Simulation summary

r²SCAN gives CuTlSeS [P-4] an E_f of -0.3 eV/atom. MACE-MPA-0 (machine-learned potential) predicts that SnCdAs2 [Ama2] has an E_f of -0.1 eV/atom. Experimentally, SnCdAs2 (I-42d) has a formation enthalpy of -60.7 kJ/mol, or -0.157 eV/atom. PBEsol gives AgNiSr2 [P6_3/mmc] a DOS near E_F (about ±0.2 eV) of 0.744 states/eV per atom, a VRH shear modulus G of 9.66 GPa, a Young's modulus E in the Hill approximation of 25.69 GPa, a stiffness matrix element C11 of 56.47 GPa, a stiffness matrix element C12 of 32.38 GPa and a stiffness matrix element C13 of 10.33 GPa. r2SCAN+rVV10 predicts that C8H9NOS [P-1] (at 4.5 GPa) has a direction-averaged hole mass m_h (harmonic mean) of 1.837 mₑ. PBEsol gives GaMg2CuTe4 [I-42m] (remark: doubtful) an electron effective mass m* of 0.11 mₑ. r²SCAN predicts that BiSnGa [I4mm] (+1% isotropic strain within the (100) plane) has a c of 12.31 angstrom, a density ρ of 8.449 g/cc, a mean NN distance of 3.064 angstrom, a shortest Bi–X distance (X in the first shell) of 3.152 angstrom, a first-shell Bi bond distance (max.) of 3.616 angstrom and an ε_zz (z normal to the (100) plane) of -1.004 %. SevenNet-l3i5 (machine-learned potential) predicts that FeV3Sc2 [P6_3/mmc] (constrained to the Sc2Mn3Fe lattice) has a stiffness matrix element C44 of 8.48 GPa, a VRH Poisson's ratio of 0.474, a polycrystalline longitudinal sound velocity of 5.601 km s⁻¹, a polycrystalline transverse sound velocity of 1.235 km s⁻¹ and a Debye temperature Θ_D from the average sound velocity of 174.1 K. rVV10 predicts that C17H10FN3O2 [P-1] (pressure: 1.5 GPa) has a lattice parameter along the a axis of 5.482 angstrom, a b lattice parameter of 7.058 angstrom, a c of 15.51 angstrom, a density ρ of 1.728 g/cc, a mean NN distance of 1.189 angstrom and a shortest F–X distance (X in the first shell) of 1.379 angstrom. When C17H10FN3O2 (P-1) is measured, a = 5.803, b = 7.565, c = 15.752 Å (single crystal, 293 K, single-crystal X-ray diffraction, on the paper's own axes). PBEsol predicts that Ca3GeO5 [P-43m] (-0.5% isotropic strain within the (001) plane) has a V/N of 14 A^3/atom. r²SCAN gives Ti8AgPdZn2 [I4/mmm] (-1% uniaxial strain along [001]) a V/N of 16 A^3/atom. MACE-MPA-0 (machine-learned potential) predicts that Y3Sb2Te [P-3m1] (remark: without LO-TO splitting) has an ω_max(Γ) of 159 cm^-1. HSE06 gives Al3Ga4P6As [R3m] (+1% isotropic strain within the (10-10) plane) a theoretical band-gap energy of 2.0 eV. r²SCAN predicts that Pd6NiBi [P4/mmm] (remark: doubtful; without LO-TO splitting) has an ω_max(Γ) of 207 cm^-1. r²SCAN predicts that SiSe2 [P6_322] has a direction-averaged hole mass m_h (harmonic mean) of 0.763 mₑ. LDA predicts that RhRbCs2O6 [Fm-3m] (under biaxial strain of +2% in the (001) plane, other dimensions fixed) has a theoretical band-gap energy of 0.0 eV. PET-MAD-S 1.6 (machine-learned potential) gives MoTa3C4 [I4/mmm] a VRH shear modulus G of 133.7 GPa, a Young's modulus E in the Hill approximation of 345.6 GPa, a stiffness matrix element C11 of 635.1 GPa, a stiffness matrix element C12 of 96.87 GPa, a stiffness matrix element C13 of 98.24 GPa and a stiffness matrix element C33 of 644.0 GPa. MACE-MPA-0 (machine-learned potential) predicts that GaBiAg2S4 [I-42m] has an E_f of -0.3 eV/atom. HSE06+D3 predicts that C4H6O2 [P2_1/c] (pressure: 6 GPa) has a theoretical minimum direct energy gap of 6.598 eV and a direction-averaged hole mass m_h (harmonic mean) of 3.014 mₑ. PBEsol predicts that Ba2DyBiO6 [Fm-3m] has a spin polarization near E_F of -95.63 % and a largest local magnetic moment (spin contribution) of 4.904 μ_B. HSE06 gives FeRuPt4Ni4 [P4mm] (+1.5% biaxial strain in the (110) plane) a theoretical band-gap energy of 0.0 eV. r²SCAN gives TaNb2Mo8 [C2/m] a DOS near E_F (about ±0.4 eV) of 0.492 states/eV per atom. PBEsol predicts that Cu3FeC6N6 [P-31m] (-1.5% isotropic strain within the (11-20) plane) has a DOS near E_F (about ±0.4 eV) of 0.491 states/eV per atom, a spin polarization near E_F of -33.68 % and a largest local magnetic moment (spin contribution) of 0.510 μ_B. r²SCAN gives Mn2Ag2NiO6 [R-3] (remark: not the ground state; doubtful) an electron effective mass m* of 1.34 mₑ. r2SCAN+D3(BJ) gives KInF3 [R3] a direction-averaged hole mass m_h (harmonic mean) of 2.362 mₑ.